DFT results

| Compound | Space group | System | Theory | Result | experiment |
|---|---|---|---|---|---|
| Mg8Fe2O11 | C222 | - | HSE06 hybrid DFT | theoretical least direct gap 3.50 eV | - |
| Sr2RuNbO6 | I4_122 | - | SCAN | density 6.16 g/cm³; states at Fermi level 0.13 per eV per atom | - |
| Fe4CoPt2Ga | P4/mmm | - | r2SCAN meta-GGA | theoretical band gap 0.00 eV | - |
| NbTeF2 | Immm | - | r2SCAN+rVV10 | density 5.28 g/cm³; energy above competing phases 68 meV/atom; cohesive energy 4.94 eV/atom | - |
| KAg3Se2 | C2/m | - | HSE06 hybrid DFT | theoretical least direct gap 0.85 eV; theoretical band gap with spin-orbit coupling 0.73 eV | band gap = 1.0 eV (powder, UV-vis spectroscopy) |
| InAl(OH)2F4 | Imma | - | GW (G₀W₀@r2SCAN) | theoretical band gap 8.40 eV | - |
| ZnFeO2 | Pmc2_1 | - | r2SCAN+U | formation energy -1.53 eV/atom | - |
| InTiO3 | P-1 | - | r2SCAN+U | volume 11.8 Å³/atom | - |
| Li6Ni2CuN3 | R-3 | double counting: fixed, bands: r2scan, kelvin: 600 | r2SCAN+DMFT at 600 K with a fixed double counting | magnetic ions' share of the states at the poorer edge of the gap by DMFT, taken as 0 if there is no gap or a wide band sets it 0.00 % | - |
| forsterite (Mg2SiO4) | - | - | r2SCAN meta-GGA | volume 10.3 Å³/atom | volume = 10.37 Å³/atom (diffraction) |
| TiCrAs | P-62m | - | DFT (PBEsol) | density 7.11 g/cm³; states at Fermi level 0.56 per eV per atom | - |
| Bi2O2(SO3) | P-1 | - | r2SCAN+rVV10 | formation energy -1.42 eV/atom | - |